yttrium indium nitride Y2InN (space group R-3m, rhombohedral) by r2SCAN => intrinsic resistivity at 300 K 37.9 micro-ohm cm
BaMgAsF (space group P4/nmm, tetragonal) by DSH => computed minimum direct energy gap 2.661 eV
strontium silver copper silicide SrAgCuSi2 (space group I-4m2, tetragonal) by SevenNet-l3i5 (machine-learned potential) => bulk modulus B 75 GPa
hexagonal close-packed Al, applied [1-100]–[0001] shear of +3.6% by r2SCAN (remark: without LO-TO splitting) => maximum zone-center phonon frequency (no LO-TO splitting) 341 1/cm
Sc3BSn (space group Pm-3m) by rMS-RPBEl => volume per atom 20.6 Å^3/atom [lab value: volume = 19.10 Å³/atom (diffraction)]
KAlSiO4 (space group I-4, tetragonal), (110)-plane biaxial strain: +3.6%, cell clamped out of plane by HISS => computed minimum direct energy gap 6.890 eV
Sb2SeS3 (space group Cm, monoclinic) by HSE06+D3(BJ) => hole effective mass (harmonic mean over directions) 0.400 m0, max. Γ phonon freq. (computed cell) 396.5 1/cm, mixing enthalpy with respect to C2/m SbSe2 and C2/m SbS2 -5.173 meV per atom
barium strontium tin sulfide BaSrSn2S4 (space group P2/m, monoclinic) by DD-r2SCANH => computed energy gap 2.05 eV